First-principles data

* PbTaSe2 (P-6m2, hexagonal): DFT-PBEsol longitudinal sound speed 3.21 km s⁻¹, vT 1.54 km s⁻¹, Debye temp. 157 K; vs measured: Debye temperature = 144 K (single crystal, calorimetric, low-temperature heat capacity)
* CrP4 (C2/c, monoclinic): r2SCAN+D4 longitudinal sound speed 7.34 km s⁻¹, vT 4.60 km s⁻¹, Debye temp. 581 K
* hexagonal Sc3In: PBE+D3 longitudinal sound speed 5.22 km s⁻¹, vT 3.06 km s⁻¹, Debye temp. 359 K; vs measured: Debye temperature = 343 K (from elastic constants, sound velocity)
* 1T-HfTe2 (P-3m1): r2SCAN+rVV10 longitudinal sound speed 2.67 km s⁻¹, vT 1.64 km s⁻¹, Debye temp. 166 K
* hcp Tc: optB86b-vdW longitudinal sound speed 6.65 km s⁻¹, vT 3.55 km s⁻¹, Debye temp. 486 K; vs measured: longitudinal speed of sound = 6220 m/s (hcp, polycrystal, 298 K), transverse speed of sound = 3270 m/s (hcp, polycrystal, 298 K), Debye temperature = 411 K (A3)
* berthierite (FeSb2S4) (Pnma, orthorhombic): optB86b-vdW longitudinal sound speed 4.35 km s⁻¹, vT 2.45 km s⁻¹, Debye temp. 298 K; vs measured: Debye temperature = 247 K (orthorhombic berthierite, ceramic, calorimetric, heat capacity below 6 K)
* half-Heusler MnNiSb (F-43m): DFT-PBE longitudinal sound speed 4.85 km s⁻¹, vT 2.57 km s⁻¹, Debye temp. 331 K; vs measured: Debye temperature = 312 K (bulk, from wave vector dependent scattering, inelastic neutron scattering)
* PtHg2 (P4/mmm): revTPSS longitudinal sound speed 3.17 km s⁻¹, vT 1.47 km s⁻¹, Debye temp. 172 K; vs measured: Debye temperature = 167 K (tetragonal, from two-phase Hg63Pt37 sample, Mössbauer recoil-free fraction)
* BaIrO3 (Pm-3m): AM05 longitudinal sound speed 5.28 km s⁻¹, vT 2.68 km s⁻¹, Debye temp. 381 K; vs measured: BaIrO3 (3C): Debye temperature = 335 K (calorimetric, low-temperature specific heat)
* V2C (Pbcn): BEEF-vdW longitudinal sound speed 8.33 km s⁻¹, vT 4.53 km s⁻¹, Debye temp. 677 K; vs measured: VC0.5 (alloy, orthorhombic, Pbcn): Debye temperature = 490 K (calorimetric)
* Ge: revPBE longitudinal sound speed 4.82 km s⁻¹, vT 3.00 km s⁻¹, Debye temp. 337 K; vs measured: longitudinal speed of sound = 5400 m/s (low frequency), transverse speed of sound = 3.26 km/s, Debye temperature = 370 K (diamond, 0 K)
* LuFe2O4 (R-3m, rhombohedral): AM05 longitudinal sound speed 5.77 km s⁻¹, vT 2.83 km s⁻¹, Debye temp. 415 K
* LiAlO2 (P41212, tetragonal): MS2 longitudinal sound speed 8.13 km s⁻¹, vT 4.50 km s⁻¹, Debye temp. 682 K; vs measured: LiAlO2 (phase not stated): Debye temperature = 676 K (calorimetric, low-temperature heat capacity)
* spinel CdCr2Se4 (Fd-3m): revTPSS longitudinal sound speed 4.28 km s⁻¹, vT 2.08 km s⁻¹, Debye temp. 245 K; vs measured: Debye temperature = 237 K (polycrystal, calorimetric, low-temperature heat capacity)
* GaP: DFT-r2SCAN longitudinal sound speed 6.31 km s⁻¹; vs measured: longitudinal speed of sound = 6.32 km/s (298 K)
* rock salt KBr: RPBE longitudinal sound speed 2.83 km s⁻¹, vT 1.64 km s⁻¹, Debye temp. 155 K; vs measured: longitudinal speed of sound = 3.08 km/s (at 298 K), transverse speed of sound = 1.695 km/s (isotropic speed), Debye temperature = 177 K (representative value)
* stage-1 RbC8: optB88-vdW longitudinal sound speed 8.79 km s⁻¹, vT 5.28 km s⁻¹, Debye temp. 341 K; vs measured: Debye temperature = 361.9 K (calorimetric, low-temperature calorimetry)
* PrNi5 (P6/mmm, hexagonal): r2SCAN+D3 longitudinal sound speed 5.37 km s⁻¹, vT 2.85 km s⁻¹, Debye temp. 395 K; vs measured: Debye temperature = 334 K (calorimetric)
* Pd2Si (P-62m): rVV10 longitudinal sound speed 5.03 km s⁻¹, vT 2.25 km s⁻¹, Debye temp. 299 K; vs measured: Debye temperature = 337 K (calorimetric, low-temperature specific heat)
* AlSb (F-43m): revPBE+D3 longitudinal sound speed 4.72 km s⁻¹, vT 2.62 km s⁻¹, Debye temp. 282 K; vs measured: longitudinal speed of sound = 4.85 km/s (298 K), transverse speed of sound = 2.84 km/s, Debye temperature = 292 K
* β-GaS: rev-vdW-DF2 longitudinal sound speed 4.01 km s⁻¹, vT 2.36 km s⁻¹, Debye temp. 256 K; vs measured: Debye temperature = 215 K (hexagonal)
* hcp Zn (P63/mmc, hexagonal): revTPSS longitudinal sound speed 4.37 km s⁻¹, vT 2.30 km s⁻¹, Debye temp. 316 K; vs measured: longitudinal speed of sound = 4187 m/s (293 K), transverse speed of sound = 2.44 km/s (298 K), Debye temperature = 327 K (hcp, approximate)
* Magnéli phase V4O7: vdW-DF3-opt2 longitudinal sound speed 8.33 km s⁻¹, vT 4.32 km s⁻¹, Debye temp. 666 K; vs measured: Debye temperature = 729 K
* YNiSi3 (Cmmm, orthorhombic): DFT-PBE longitudinal sound speed 7.08 km s⁻¹, vT 4.27 km s⁻¹, Debye temp. 552 K; vs measured: Debye temperature = 466 K (orthorhombic Cmmm, single crystal, calorimetric, thermal relaxation calorimetry)
* layered LiVO2 (R-3m, rhombohedral): r2SCAN+D4 longitudinal sound speed 7.65 km s⁻¹, vT 4.52 km s⁻¹, Debye temp. 719 K
* rock-salt LaN (Fm-3m): DFT-PBE longitudinal sound speed 5.60 km s⁻¹, vT 3.15 km s⁻¹, Debye temp. 393 K; vs measured: Debye temperature = 300 K (calorimetric)
* FeSi-type PdGa: RPBE longitudinal sound speed 4.36 km s⁻¹, vT 2.25 km s⁻¹, Debye temp. 299 K
* CdO (Fm-3m, cubic): SCAN longitudinal sound speed 5.18 km s⁻¹, vT 2.53 km s⁻¹, Debye temp. 360 K; vs measured: Debye temperature = 255 K (NaCl type, 298 K, diffraction, X-ray Debye-Waller factors)
* alpha-SnS (Pnma): vdW-DF2 longitudinal sound speed 2.84 km s⁻¹, vT 1.62 km s⁻¹, Debye temp. 168 K; vs measured: longitudinal speed of sound = 3715 m/s (ultrasonic pulse echo), transverse speed of sound = 1701 m/s, or 1.701 km/s (ultrasonic pulse echo), Debye temperature = 270 K (orthorhombic, 80 K)
* orthorhombic SmCrO3: DFT-PBEsol longitudinal sound speed 6.56 km s⁻¹, vT 3.51 km s⁻¹, Debye temp. 522 K
* V (Im-3m, cubic): rev-vdW-DF2 longitudinal sound speed 5.93 km s⁻¹, vT 2.07 km s⁻¹, Debye temp. 282 K; vs measured: longitudinal speed of sound = 6023 m/s (293 K), transverse speed of sound = 2774 m/s (293 K), Debye temperature = 383 K (A2)
* LaNi12B6 (Cmc21, orthorhombic): DFT (LDA) longitudinal sound speed 6.72 km s⁻¹, vT 3.61 km s⁻¹, Debye temp. 561 K